Simulation summary

compound & symmetry & experimental value & functional & result \\
\hline
hexagonal Sr$_{5}$Sb$_{3}$Br & #193 & - & r²SCAN+rVV10 & distance to the convex hull 0.0 meV per atom; cohesive energy (E$_{coh}$) 3.70 eV per atom; theoretical density 4.88 g/cm³; formation energy E$_{f}$ calculated with spin–orbit coupling (SOC) -1.518 eV per atom \\
Y4Sb2AsTe & P2/m & - & r²SCAN+rVV10 & intensity reflection coefficient at 450 nm 35 %; intensity reflection coefficient at 550 nm 35 %; intensity reflection coefficient at 633 nm 34 %; intensity reflection coefficient at 650 nm 33 % \\
monoclinic Au$_{5}$Bi$_{6}$ & #12 & - & r²SCAN+rVV10 & resistivity–mean free path product along the worst axis 19.1 ×10⁻¹⁶ Ω m² \\
molybdenite (moly disulfide) & #194 & field gradient asymmetry = 0.01 (for Mo, by magic-angle-spinning NMR, on a powder), quadrupole coupling = 3.61 MHz (for Mo, for ⁹⁵Mo, by magic-angle-spinning NMR, on a powder) & r²SCAN+rVV10 & EFG V$_{zz}$ (Mo) -7.77 ×10²¹ V/m²; EFG asymmetry parameter η at the Mo site 0.00; magnitude of the Mo quadrupole coupling constant 4.13 MHz; maximum molybdenum nuclear quadrupole resonance (NQR) frequency 1.24 MHz; EFG V$_{zz}$ (S) -5.61 ×10²¹ V/m²; EFG asymmetry parameter η at the S site 0.00 \\
tetragonal AgZn$_{5}$Ga$_{2}$ & #139 & - & r2SCAN & n(Ag 4d) per atom summed over filled states 9.8; centroid of the occupied Ag 4d PDOS (E$_{F}$ = 0) -5.47 eV; n(Zn 3d) per atom summed over filled states 10; centroid of the occupied Zn 3d PDOS (E$_{F}$ = 0) -7.82 eV; n(Ga 4s) per atom summed over filled states 1.4; centroid of the occupied Ga 4s PDOS (E$_{F}$ = 0) -6.52 eV \\
triclinic Rb$_{2}$ZnSi$_{3}$O$_{8}$ & #1 & - & r2SCAN & shortest Si–O distance 1.58 Å; shortest Zn–O distance 1.93 Å; shortest Rb–O distance 2.74 Å \\
orthorhombic ZrTiAuN & #63 & - & r2SCAN & density of states at the Fermi energy including spin-orbit interaction 0.30 per eV per atom \\
VNi7 & P-6m2 & - & r2SCAN & V/N 11 Å^3/atom \\